Computed values

Within r2SCAN+SOC, ZrNiSi2 in P4/nmm is found to have a volume per atom of 15.2 Å3/atom. Within PET-MAD-S 1.6 (machine-learned potential), Si2CGe in Fmm2 is found to have a volume per atom of 16.3 Å3/atom. Within DFT (r2SCAN), NaZn2GaO4 in I-42m (+1% equibiaxial strain in (110)) is found to have an E(ε) − E(0) of 1.182 meV/atom and an average in-plane stress (tensile positive) of 1.566 GPa. Within r2SCAN+SOC, TiIr7 in Fm-3m (+2% biaxial strain in the (001) plane) is found to have a volume per atom of 14.6 Å3/atom. Ga2Al2As3Sb in C2 was studied in DFT (PBEsol), where its heat of formation equals -0.29 eV/atom. Within DD-RSH-CAM, Cd2Zn3S2Te3 in R3m (+0.8% equibiaxial strain in (0001)) is found to have a calculated lowest direct bandgap of 1.264 eV. Within DFT (PBEsol), ScAgAl in P-6m2 is found to have an orientationally averaged ρλ figure of merit of 9.873 10⁻¹⁶ Ω m², an ab-plane ρ × λ of 14.18 10⁻¹⁶ Ω m², a c-axis resistivity–mean free path product of 6.141 10⁻¹⁶ Ω m², an isotropic Poisson ratio (VRH) of 0.263, a longitudinal sound speed in the polycrystalline material of 5.458 km s⁻¹ and a shear sound speed (polycrystalline) of 3.096 km s⁻¹. K2CaPbBr6 in R3 was studied in LC-ωPBE+SOC, where its compression modulus equals 20 GPa. Within MS2, Mo2Ru3Al in P4/mmm is found to have a density of states within about 0.2 eV of the Fermi energy of 0.868 states/eV per atom. Within DFT (PBEsol), V4ZnC2S in P-6m2 is found to have an electrical resistivity at 300 K of 40.3 μΩ·cm. Within BEEF-vdW, CaLaFe2C2 in Imma is found to have a density of states within about 0.4 eV of the Fermi energy of 0.923 states/eV per atom and a mixing enthalpy with respect to P4/nmm CaFeC and P4/nmm LaFeC of 14.71 meV/atom. SrCuSeF in P4/nmm (+1% strain applied along the [110] axis) was studied in hybrid DFT (HSE06), where its lattice constant a equals 4.083 Å, its c equals 8.866 Å, its crystal density equals 5.599 g cm⁻³, its mean nearest-neighbor separation equals 2.508 Å, its shortest F–X distance (X in the first shell) equals 2.483 Å and its maximum distance from F to its first-shell neighbors equals 2.483 Å. Experimentally, unstrained SrCuSeF (P4/nmm) has a = 4.063, c = 8.842 Å (diffraction).